Within BEEF-vdW, on RPBE's structures, the (001) face of Cu₂IrZn in C2/m, no. 12 (slab: large) is found to have an adsorption energy of O by BEEF-vdW of 0.35 eV, an adsorption energy of CO by BEEF-vdW of -0.68 eV and an adsorption energy of O less that of CO by BEEF-vdW of 1.04 eV.
Within r2SCAN meta-GGA, Ti7In2Ga2B8 in Pmn21 (substrate: SiC(0001)) is found to have a strain at the best simple match to 4H-SiC(0001) of 1.1 % and a smallest cell that fits 4H-SiC(0001) within 2% of 16 Å².
lithium orthotantalate (Li₃TaO₄) in I-43m, no. 217 was studied in DD-r2SCANH with spin-orbit coupling, where its excess of the least direct gap over the band gap by DD-r2SCANH equals 0.00 eV.
Within DFT (PBEsol), H₂Mo₆O₃S₅Sr₂ in P2₁/m, no. 11 is found to have a shear modulus of 15 GPa and a Young's modulus of 39 GPa.
BiInS₃ in Pnma, no. 62 was studied in r2SCAN+rVV10, where its net moment equals 0.00 μB/atom.
Within r2SCAN+rVV10, the (121) face of BiInK₂S₄ in P2/c, no. 13 is found to have an ionization energy of 4.82 eV.
The (001) surface of AgNi2AlO6 in C2/m (no spin) was studied in r2SCAN meta-GGA, where its ionization energy equals 4.96 eV.
The (10-10) face of HP-bismuth oxide (slab: large) was studied in the study of adsorption in HSE06+D4 (starting from r2SCAN's structures), where its adsorption energy of OH by HSE06+D4 equals 1.44 eV.
Within r2SCAN meta-GGA, BC₇Na in Pmm2, no. 25 is found to have a volume of 11.2 Å³/atom.
Within r2SCAN+rVV10, the (001) surface of CsPtGa4Sn2 in P4/mmm is found to have a surface energy of 0.33 J/m2.
As measured, CuCrO2 (R-3m) has a volume of 10.91 Å³/atom (diffraction). CuCrO2 in R-3m was studied in r2SCAN meta-GGA, where its volume equals 10.8 Å³/atom.
The (10-10) face of Ag₂Au₃BPt₃ in P-62m, no. 189 was studied in r2SCAN meta-GGA (remark: perhaps lowered by a distortion), where its surface energy equals 0.86 J/m2.
Within r2SCAN meta-GGA, CNbTa in Pnma, no. 62 is found to have a bulk modulus of 255 GPa.
S₂Ta₅ in I4/mmm, no. 139 was studied in r2SCAN meta-GGA, where its mean surface energy of the equilibrium shape equals 0.34 J/m², its share of the equilibrium shape on its main form of face equals 87 %, its flatness of the equilibrium shape equals 13.59, its elongation of the equilibrium shape equals 1 and its sphericity of the equilibrium shape equals 0.38.
Within r2SCAN meta-GGA, AgAu2Sc3O6 in C2/m is found to have an energy of formation of -2.47 eV/atom.
CsNb5O13 in P21/m was studied in r2SCAN meta-GGA, where its shear modulus equals 27 GPa and its Young's modulus equals 66 GPa.